DFT results

Na4Ag2PSb [#38] by HSE03+SOC -> calculated widest gap in the density of states around EF 0.973 eV, calculated energy gap between occupied and unoccupied states 0.973 eV
Ta3W3Mo2 [#71] by GGA-PBEsol -> bulk modulus K 269 GPa
HfNi2Si2 [#139], Ag_Hf defect, 1 of 5 replaced by r2SCAN+SOC -> ΔE_sub 3.74 eV
MnZnCr4S8 [#216], V_S^{0} defect (next to 3 Cr and 1 Zn), supercell of 28 atoms by HSE -> calculated widest gap in the density of states around EF 0.436 eV, calculated energy gap between occupied and unoccupied states 0.436 eV, net μ_spin per cell 14 μB, largest local spin magnetic moment μ_spin 4.395 μB
FeIrPt6 [I4/mmm], (100) surface, 3.9 Å film by GGA-PBEsol -> net magnetization 0.42 μ_B/atom
Rb2TaCl6 [Fm-3m], (111) surface, 17.2 Å film by GGA-PBEsol -> E_vac − EF 3.40 eV
face-centered cubic Rh, substitutional vanadium impurity, dopant: V, 6.25% by GGA-PBEsol -> density of states within about 0.4 eV of the Fermi energy 1.242 states/eV per atom
Y6CuBi2 [#157] by r²SCAN -> spin polarization around the Fermi energy 8.42 %, largest local spin magnetic moment μ_spin 0.549 μB
RbKSb2S4 [#5] by HSE -> calculated lowest direct bandgap 2.514 eV
CrVP2O8F2 [#2], v_F^{0} defect, supercell of 28 atoms by HSE -> avg. 1NN radial relaxation around the defect (+ outward, − inward) 0.235 Å, largest atomic shift in the host crystal 0.485 Å
Ta2Nb5(0001) [#166], film 13.3 angstroms in thickness by r2SCAN+SOC -> surface energy per unit area 2.89 J m⁻²
2H-CdI2, sheet, 2 monolayers by PBE0@PBE -> calculated lowest direct bandgap 4.213 eV [lab value: CdI2 (P63mc): smallest direct gap 3.8 eV (at an unstated temperature, by optical reflectivity, on a single crystal)]
YPtZnAl2 [I4mm], (100) surface, 10.2 Å film by r²SCAN -> surface energy per unit area 1.51 J m⁻²
Ga4Al4As5Sb3 [#156], Zn_Ga defect (site 2 of 4), 1 of 12 replaced by vdW-DF-cx (remark: doubtful: it includes the strain energy of another functional's geometry) -> ΔE_sub 0.64 eV
VSi2 [P3212], Zr substituting for V, 1 in 9 by DFT-LDA (remark: doubtful: it includes the strain energy of another functional's geometry) -> ΔE_sub 0.55 eV
MoIrAl, (001) film, thickness ≈ 11 Å, indexed as {10-10} in the underlying hexagonal cell by HISS -> calculated energy band gap 0.00 eV
YPd2Si(10-10) [#194], film 3.7 angstroms in thickness by GGA-PBEsol -> surface energy per unit area 1.90 J m⁻²
MnGaGe(001) [#139], film 5.7 angstroms in thickness by HSE -> net magnetization 1.15 μ_B/atom
L21 TiCu2Al, Zn_Ti defect, 1 of 8 replaced by HSE -> ΔE_sub 0.92 eV
Sn3Si2 [#8] by MS1 -> density of states within about 0.4 eV of the Fermi energy 0.114 states/eV per atom
NiCu2Al [#139] by DFT-LDA -> density of states within about 0.2 eV of the Fermi energy 0.422 states/eV per atom, Fermi velocity averaged over the Fermi surface 7.063 10⁵ m/s
CaP [#189], Sn_P defect (site 1 of 2), 1 of 18 replaced by mBEEF (remark: doubtful) -> net μ_spin per cell 0.500 μB, largest local spin magnetic moment μ_spin 0.123 μB
Co4PtNi(110) [#25], film 8.2 angstroms in thickness by HSE (remark: doubtful: it includes the strain energy of another functional's geometry) -> surface energy per unit area 1.59 J m⁻²
CdBr2 [P63mc] by DFT-LDA -> average electron effective mass 0.23 m₀